How well do first-principles methods describe C24H56BiI9N4 (P-1)?

Band gap: calculated: r2SCAN+SOC 2.17 eV; DD-RSH-CAM 3.93 eV; HLE16 2.00 eV; HSE 2.80 eV; GGA-PBEsol 2.10 eV; HISS 3.15 eV; LDA 2.07 eV | experiment: 1.58 eV (optical gap, absorption onset)
Volume: calculated: PET-MAD-S 1.6 (machine-learned potential) 12.87 Å³/atom; GGA-PBEsol 12.5 Å³/atom | experiment: 12.49 Å³/atom (290 K, diffraction)